{"compound": "RuNiAl3", "space_group": "I4mm", "method": "PET-OMat-S (machine-learned potential)", "lowest q = 0 optical phonon frequency ν_opt (minus sign if imaginary) [cm⁻¹]": 151.8}
{"compound": "SiGe (010)", "space_group": "Amm2", "system": "9.9 Å layer with hydrogen surface passivation", "method": "DFT-PBE", "conduction band minimum below the vacuum level [eV]": 3.47}
{"compound": "HfTiGe₂ (010)", "space_group": "Amm2", "system": "7.7 Å thin film", "method": "DFT (LDA)", "mean density of states in a window of roughly ±0.2 eV centred on EF [states/eV per atom]": 0.784}
{"compound": "perovskite potassium magnesium fluoride", "space_group": "Pm3̄m", "system": "neutral v_{F} center, 40-atom simulation cell", "method": "PBE+D3", "remark": "doubtful", "net magnetic moment of the simulation cell (spin only) [Bohr magnetons]": 0.000, "largest local spin magnetic moment μ_spin [Bohr magnetons]": 0.000}
{"compound": "InGa₄AlSb₆", "space_group": "P3m1", "system": "neutral v_{Ga} center (site 1 of 4), 36-atom simulation cell", "method": "DFT-PBE", "remark": "doubtful", "net magnetic moment of the simulation cell (spin only) [Bohr magnetons]": 0.939}
{"compound": "TaMoS₂Se₂", "space_group": "P6̄m2", "method": "DFT-r2SCAN", "mean density of states in a window of roughly ±0.4 eV centred on EF [states/eV per atom]": 0.407}
{"compound": "FeNi₆In", "space_group": "P4/mmm", "system": "Co_{Ni} center (next to 4 In and 8 Ni), Co doping level: 16.7%", "method": "DFT-PBEsol", "cell parameter a [angstrom]": 3.589, "c-axis lattice parameter [angstrom]": 7.159, "⟨dNN⟩ (dopant site, 12-fold coordination) [angstrom]": 2.596, "per-atom volume change ΔV/V0 [%]": 0.007}
{"compound": "GaAlN₂", "space_group": "P3m1", "system": "neutral v_{Ga} center, 36-atom simulation cell", "method": "DFT-PBE", "net magnetic moment of the simulation cell (spin only) [Bohr magnetons]": 3, "largest local spin magnetic moment μ_spin [Bohr magnetons]": 0.458}
{"compound": "W₂MoSi₆ (001)", "space_group": "C222", "system": "19.9 Å thin film", "method": "RPBE", "remark": "doubtful: it includes the strain energy of another functional's geometry", "surface energy per unit area [J m⁻²]": 1.81}
{"compound": "ZnCdIn₄O₈", "space_group": "F4̄3m", "method": "DFT (LDA)", "formation enthalpy [eV per atom]": -1.68}
{"compound": "Hf4CN3", "space_group": "Pm-3m", "system": "Ge substituting for C, 1 in 4", "method": "optB88-vdW", "mean density of states in a window of roughly ±0.4 eV centred on EF [states/eV per atom]": 0.295}
{"compound": "AlGaAs2", "space_group": "Cm", "method": "GFN1-xTB (tight binding)", "cell volume per atom [Å^3/atom]": 22.8}
{"compound": "Fe₂CoNi (110)", "space_group": "P4/mmm", "system": "8.1 Å thin film", "method": "DFT-PBE", "remark": "doubtful: the cells may differ in a second way, such as a distortion that only some of them made, so their differences needn't come from the stated change", "net magnetization [Bohr magnetons per atom]": 1.98}
{"compound": "K2BiAsSnS6", "space_group": "P3", "method": "DFT-r2SCAN", "remark": "doubtful", "average electron effective mass [m₀]": 0.94}
{"compound": "Hf3ZrO8", "space_group": "P-42m", "system": "neutral O vacancy (next to 1 Hf and 1 Zr), 48-atom cell, from the pure elements", "method": "DFT-r2SCAN", "defect formation enthalpy ΔHf [eV]": 6.31}
{"compound": "B₈P₃N₅", "space_group": "Cm", "method": "SevenNet-l3i5 (machine-learned potential)", "remark": "doubtful: it relaxed to a cell whose proportions differ from the given one's by over 8%", "polycrystalline P-wave velocity [km s⁻¹]": 11.02, "isotropic aggregate VS [km s⁻¹]": 6.385, "elastic-constant Debye temperature TD [K]": 1052}
{"compound": "Sc₃TiN₄", "space_group": "Pm3̄m", "system": "neutral Ti_{Sc} center, relative to the pure elements, supercell of 32 atoms", "method": "PET-OMat-S (machine-learned potential)", "defect formation enthalpy ΔHf [eV]": 0.38}
{"compound": "AgCu2Al3O6", "space_group": "C2/m", "system": "(100) surface, 19.4 Å film", "method": "DFT-PBEsol", "calculated electronic band gap [eV]": 0.55}
{"compound": "KFe₂As₂", "space_group": "I4/mmm", "method": "DFT-PBE", "mean density of states in a window of roughly ±0.2 eV centred on EF [states/eV per atom]": 0.826, "spin polarisation in the vicinity of the Fermi level [%]": -65.51, "largest local spin magnetic moment μ_spin [Bohr magnetons]": 0.915}
{"compound": "GeSc₂SeTe₃", "space_group": "Imm2", "method": "DFT-PBE", "formation enthalpy [eV per atom]": -0.88}
{"compound": "W₄Re (100)", "space_group": "C2/m", "system": "12.9 Å thin film", "method": "DFT-PBE", "calculated electronic band gap [eV]": 0.00}
{"compound": "Au (gold)", "system": "(111) face, 4.7 Å thin film", "experimental value": "work function 5.31 eV ((111) face)", "method": "DFT-PBE", "work function [eV]": 5.45}
{"compound": "1T-HfS2", "space_group": "P-3m1", "system": "sheet, 4 layers", "method": "PBE+D3(BJ)", "average nearest-neighbor distance [angstrom]": 2.537, "thickness t measured between outermost atomic centres [angstrom]": 20.19, "mean layer spacing [angstrom]": 5.760}
{"compound": "TaNbN₂ (010)", "space_group": "Pmm2", "system": "13.2 Å thin film", "method": "DFT-r2SCAN", "surface energy per unit area [J m⁻²]": 3.32}